monoclinic ordered ZnSe0.5Te0.5 (space group Cm), iodine replacing selenium (ISe) (site 2 of 2), 25% I substitution by DFT-HSE06 -> computed largest gap near EF 1.845 eV, computed E_gap (HOMO-LUMO) 0.000 eV; vs measured: undoped ZnSe0.5Te0.5 (alloy, F-43m): band gap 2.12 eV
monoclinic ordered Hf0.5Ti0.5SSe (space group C2/m), nitrogen replacing sulfur (NS), 1-in-12 replacement by HSE06+D3(BJ) -> computed largest gap near EF 0.282 eV, computed E_gap (HOMO-LUMO) 0.000 eV
GdAlO3 (space group Imma), neutral Gd vacancy, 40-atom cell by DFT-PBEsol -> computed largest gap near EF 2.649 eV, computed E_gap (HOMO-LUMO) 0.000 eV; vs measured: undoped GdAlO3 (Pnma): optical gap 7.08 eV (host exciton energy)
Rb2CaMgSb2 (space group P-4m2) by DD-RSH-CAM -> computed largest gap near EF 2.074 eV, computed E_gap (HOMO-LUMO) 2.074 eV